Computed values

Within rev-vdW-DF2, monoclinic HfZrTiVS8 [P2/m, #10] (cell parameters taken from HfZrTiSnS8) is found to have a density of states within about 0.4 eV of the Fermi level of 0.347 states/eV per atom, a spin polarisation near the Fermi level of 69.81 % and a largest spin moment on one atom of 1.114 μB.
Nb4Mo8IrRh3 [Cm] (-1.5% biaxial strain in the (001) plane) was studied in HSE06, where its density of states within about 0.4 eV of the Fermi level equals 0.761 states/eV per atom, its energy relative to the unstrained cell equals 12.95 meV/atom and its mean in-plane stress, positive in tension equals -8.696 GPa.
hexagonal Pt2Zn4GaSi [P-62m, #189] was studied in PET-MAD-S 1.6 (machine-learned potential), where its shear modulus (Hill average) equals 46.52 GPa, its Young's modulus (Hill average) equals 124.0 GPa, its highest zone-centre vibration of the computed cell equals 375.3 cm⁻¹, its energy relative to the P-6m2 order equals -12.53 meV/atom, its Poisson's ratio (Hill average) equals 0.333 and its longitudinal speed of sound in a polycrystal equals 4.277 km/s.
Within AM05+SOC, BaLi4Bi2 [R-3m] is found to have a calculated band gap of 0.00 eV.
monoclinic I2Br [C2, #5] (under uniaxial strain of +0.5% in the [100] direction) was studied in GLLB-SC, where its calculated smallest direct gap equals 2.457 eV.
TiTa2W5 [Pm] was studied in r²SCAN+SOC, where its density of states within about 0.2 eV of the Fermi level equals 0.813 states/eV per atom.
Ta2Mn4FeIr [Pm] was studied in r2SCAN (remark: not the ground state), where its magnetic moment equals 1.70 μB per atom.
Within rVV10, triclinic C52H46O4 [P-1, #2] (pressurized to 3 GPa) is found to have a longest distance from H to its first shell of neighbours of 1.105 Å and a change in volume of -12.27 %.
trigonal Li2TiN2 [P-3m1, #164] was studied in LDA, where its volume equals 8.4 Å³ per atom.
Measurements on Sc2Si2O7 (C2/m) find a volume of 11.47 Å³/atom (diffraction). Within PBEsol, thortveitite-type Sc2Si2O7 is found to have a volume of 11.5 Å³ per atom.
Within r2SCAN, tetragonal Hf4MoGa [P4/mcc, #124] is found to have a volume of 19.9 Å³ per atom.
Within PBEsol, orthorhombic In4NAs3 [Pmm2, #25] (biaxial ε∥ = +1.5%, (001) plane) is found to have a volume of 24.7 Å³ per atom.
Measurements on WS2 (single-layer 2H, P63/mmc) find a hole mass of 0.45 m_e (monolayer, doped, 85 K, ARPES). Within r²SCAN+rVV10, tungstenite (WS2) [P63/mmc, #194] ([11-20]–[1-100] shear strain: +2.4%) is found to have a hole mass (harmonic mean over directions) of 0.699 m_e.
Within r2SCAN, tetragonal Pt2NiAl3 [I-42d, #122] is found to have a density of 8.911 g/cm³, a mean distance to the nearest neighbour of 2.518 Å, a lattice constant a of 5.858 Å and a lattice constant c of 11.51 Å.
rhombohedral MgSc3Ru6Ni2 [R3m, #160] was studied in r2SCAN, where its density of states within about 0.4 eV of the Fermi level equals 0.783 states/eV per atom.
triclinic C10H22MgN4O16P4 [P-1, #2] (pressurized to 2 GPa) was studied in LDA (remark: doubtful), where its electron effective mass equals 6.69 electron masses.
cubic La3PbB [Pm-3m, #221] (cell parameters taken from Tm3PbB) was studied in PBEsol, where its density of states within about 0.2 eV of the Fermi level equals 0.544 states/eV per atom.
CsGaCl3 [Pm-3m] (started as Pm-3m) was studied in SevenNet-0 (machine-learned potential), where its volume equals 28.4 Å³ per atom.
tetragonal Na2TiWN4 [I-4, #82] was studied in PBEsol, where its elastic constant C33 equals 92.30 GPa, its elastic constant C44 equals 45.00 GPa, its Poisson's ratio (Hill average) equals 0.284, its longitudinal speed of sound in a polycrystal equals 5.011 km/s, its transverse speed of sound in a polycrystal equals 2.752 km/s and its elastic Debye temperature equals 373.0 K.
CsNa2PO4 [I-42m] was studied in PBEsol, where its elastic constant C33 equals 64.94 GPa, its elastic constant C44 equals 18.95 GPa, its Poisson's ratio (Hill average) equals 0.298, its longitudinal speed of sound in a polycrystal equals 4.647 km/s, its transverse speed of sound in a polycrystal equals 2.493 km/s and its elastic Debye temperature equals 332.1 K.
Within r2SCAN, ScAlO3 [R-3c] is found to have a calculated smallest direct gap of 4.457 eV.
rhombohedral Sr3LaAg4 [R-3m, #166] was studied in r2SCAN, where its density of states within about 0.2 eV of the Fermi level equals 0.736 states/eV per atom.
tetragonal TiTa7 [P4/mmm, #123] was studied in PBEsol+DMFT, where its largest lasting moment of a d shell in the paramagnet equals 0.290 μB, its largest instantaneous moment of a d shell equals 1.630 μB and its mass enhancement of the quasiparticles equals 1.053.
orthorhombic CaNiAl3O7 [Cmme, #67] was studied in r2SCAN, where its largest spin moment on one atom equals 0.990 μB.